Computed values

According to r2SCAN meta-GGA, ClO4PaPb2 in P4/mmm (remark: without LO-TO splitting) has a highest optical phonon frequency at Γ of 582 cm⁻¹.
According to r2SCAN+rVV10, BiLiSe2 in R-3m (remark: without LO-TO splitting) has a highest optical phonon frequency at Γ of 233 cm⁻¹.
At the r2SCAN meta-GGA level, BaSn(BO3)2 in R-3 (remark: without LO-TO splitting) shows a highest optical phonon frequency at Γ of 1240 cm⁻¹.
According to r2SCAN+rVV10, BaClN3 in P21/m (remark: without LO-TO splitting) has a highest optical phonon frequency at Γ of 2142 cm⁻¹.
According to r2SCAN meta-GGA, Au2O4Sr in I41/a (remark: without LO-TO splitting) has a highest optical phonon frequency at Γ of 624 cm⁻¹.
According to r2SCAN meta-GGA, tetragonal sodium tantalate (remark: without LO-TO splitting) has a highest optical phonon frequency at Γ of 921 cm⁻¹.
According to r2SCAN meta-GGA, CrMn2P12 in C2/c (remark: without LO-TO splitting) has a highest optical phonon frequency at Γ of 531 cm⁻¹.
When Cs2AgBiCl6 (Fm-3m) is measured, the highest zone-centre phonon is 280 cm⁻¹ (single crystal, Raman spectroscopy at 532 nm). At the r2SCAN+rVV10 level, Cs2AgBiCl6 in P-3m1 (remark: without LO-TO splitting) shows a highest optical phonon frequency at Γ of 260 cm⁻¹.
At the r2SCAN meta-GGA level, BiF6NaRb2 in P21/c (remark: without LO-TO splitting) shows a highest optical phonon frequency at Γ of 461 cm⁻¹.
According to r2SCAN+rVV10, NaLiF2 in P-4m2 (remark: without LO-TO splitting) has a highest optical phonon frequency at Γ of 482 cm⁻¹.
At the r2SCAN meta-GGA level, CFK3O3 in R-3c (remark: without LO-TO splitting) shows a highest optical phonon frequency at Γ of 1412 cm⁻¹.
According to r2SCAN meta-GGA, AsLiSnTe in Pca21 (remark: without LO-TO splitting) has a highest optical phonon frequency at Γ of 331 cm⁻¹.